As measured, InS (Pnnm) at ambient pressure has a volume of 23.29 Å³/atom (diffraction). Within PBE+D3(BJ), InS [C2/m] (at 1.5 GPa) is found to have a mean atomic volume of 21.6 Å3/atom.
TiWN [Cm] was studied in DFT-LDA, where its electronic DOS in a window of about ±0.2 eV centered on the Fermi energy equals 0.368 states/eV per atom.
Within DFT (r2SCAN), B32 InLi is found to have an electronic DOS in a window of about ±0.2 eV centered on the Fermi energy of 0.126 states/eV per atom.
Within MACE-MPA-0 (machine-learned potential), Bi2Ge2SeTe4 [Cm] is found to have a mean atomic volume of 33.1 Å3/atom.